{"formula": "Li2BaI4", "sg": "Cccm", "xc": "r2SCAN meta-GGA", "incompressibility [GPa]": 17}
{"formula": "Ca2NiSi", "sg": "R3m", "xc": "r2SCAN meta-GGA", "incompressibility [GPa]": 32}
{"formula": "Cu2GaAlTe4", "sg": "I-4", "xc": "r²SCAN+rVV10", "incompressibility [GPa]": 58}
{"formula": "KSi3As3", "sg": "Pbam", "xc": "r2SCAN meta-GGA", "incompressibility [GPa]": 30}
{"formula": "matlockite-type SrClF", "sg": "P4/nmm", "xc": "r2SCAN meta-GGA", "incompressibility [GPa]": 54, "experimental value": "bulk modulus = 53.7 GPa"}
{"formula": "Sc3Fe2Si3", "sg": "Cmcm", "xc": "r2SCAN meta-GGA", "incompressibility [GPa]": 110}
{"formula": "Ga8SbAs7", "sg": "F-43m", "xc": "r²SCAN+rVV10", "incompressibility [GPa]": 72}
{"formula": "Rb2Mg5Ga3", "sg": "I4/mmm", "xc": "r2SCAN meta-GGA", "incompressibility [GPa]": 20}